When Mg2ZnO3 (C2/c) is calculated with r²SCAN+rVV10, the theoretical Eg is 3.44 eV. When Na3SeS2 (P-62m) is calculated with DFT-HSE06, the theoretical Eg is 1.14 eV. When MAX-phase Hf2SnN is calculated with DFT-PBEsol, the theoretical Eg is 0.00 eV. We ran DFT-HSE06 on BaSrWO5 (Pnma) and found that its theoretical Eg is 4.23 eV. We ran r²SCANh on Ag15InAl16Se24S8 (P1) and found that its theoretical Eg is 1.63 eV. We ran DFT-r2SCAN on Na4Li3Ag2Mg3Te8 (P3m1) and found that its theoretical Eg is 0.00 eV. When SrSc2Te4 (Pnma) is calculated with DFT-HSE06, the theoretical Eg is 1.08 eV. When LaYV2O6 (P2_1/m) is calculated with DFT-r2SCAN, the theoretical Eg is 0.66 eV. Measurements on NiMnO3 (rhombohedral, R-3) find a band gap of 2.2 eV (nanostructure, UV-visible absorption). When NiMnO3 (R3c) is calculated with DFT-HSE06, the theoretical Eg is 1.51 eV. When PbO (phase not stated) is measured, the band gap is 2.8 eV. When PbO (I41/a) is calculated with DFT-HSE06, the theoretical Eg is 3.51 eV. We ran DFT-PBEsol on Zr5CTe3 (Cmmm) and found that its theoretical Eg is 0.00 eV. We ran DFT-r2SCAN on CuMg4O5 (Pnnm) and found that its theoretical Eg is 1.13 eV.